DFT results

With DFT (PBE), we obtain for the (110) surface of NiIr in P4/mmm (11.3 Å film) an average nearest-neighbor distance of 2.563 Å, a geometric slab thickness excluding atomic radii of 9.308 Å and a minimum interatomic distance of 2.541 Å.
With PET-OMAD-S (machine-learned potential), we obtain for the (100) surface of AlBP2 in C2/m (17.7 Å film) a surface energy of 0.8 J/m2.
With PBE+D3(BJ), we obtain for a 2D sheet of ordered WS$_{0.5}$Se$_{1.5}$ in Pmn2$_1$, no. 31 (3-layer) a calculated lowest direct band-gap energy E$_{dir}$ of 1.020 eV.
With r2SCAN meta-GGA, we obtain for the Al$_6$AsP$_2$Sb$_3$ (010) surface in Cm, no. 8 (18.6 Å thin film) a calculated energy gap of 0.6 eV.
Calculations on a neutral Sn-on-Se antisite (next to 1 Ge and 2 Sn) in a sheet of Sn2GeSe6 (27-atom cell) with DFT (PBEsol) (remark: doubtful) yield a CBM depth below vacuum of 4.9 eV.
With DFT (PBE), we obtain for Pt$_3$Rh$_5$ in I4/mmm, no. 139 a density of states within about 0.4 eV of the Fermi energy of 1.616 states/eV per atom.
With DFT-LDA, we obtain for a neutral H vacancy in inverse perovskite LiSrH3 in Pm-3m (40-atom cell, from the pure elements) a formation energy E$_f$ of 1.7 eV.
Calculations on the (110) surface of YCu in Pm-3m (9.7 Å film) with DFT (PBE) yield a density of states within about 0.2 eV of the Fermi energy of 0.855 states/eV per atom.
With DFT (PBEsol), we obtain for a $\mathrm{V_{N}}^{0}$ center in Ti$_3$CN$_2$ in I4/mmm, no. 139 (30-atom supercell, referenced to the pure elements) a formation energy E$_f$ of 2.8 eV.
With PET-OMat-S (machine-learned potential), we obtain for a $\mathrm{P_{Se}}$ center (site 2 of 6) in ordered Mg$_{0.5}$Zn$_{0.5}$Se in P3m1, no. 156 (site fraction 1/18) a substitutional energy of 2.5 eV.
With DFT (PBE), we obtain for the (100) surface of WGeSi in I4mm (4.9 Å film) an electron work function of 4.8 eV.
Calculations on LaYNb$_2$O$_8$ in C2, no. 5 with SevenNet-l3i5 (machine-learned potential) yield an E$_f$ of -3.1 eV/atom.
Calculations on NbNiSi in F-43m, no. 216 with r2SCAN meta-GGA (remark: doubtful) yield a density of states within about 0.4 eV of the Fermi energy of 0.793 states/eV per atom.
With DFT (PBE), we obtain for the (10-10) surface of hexagonal InGaO3 in P63/mmc (8.6 Å film) an ionization energy of 6.0 eV.
Experiment gives Mg0.5Zn0.5O (alloy, P63mc) a band gap of 4.5 eV (film). With r2SCAN meta-GGA, we obtain for ordered Mg$_{0.5}$Zn$_{0.5}$O in R-3m, no. 166 a calculated lowest direct band-gap energy E$_{dir}$ of 3.720 eV.
With PBE+D3(BJ), we obtain for a sheet of MoSeTe in P63mc (2 layers) (remark: doubtful) an ionization energy of 5.4 eV.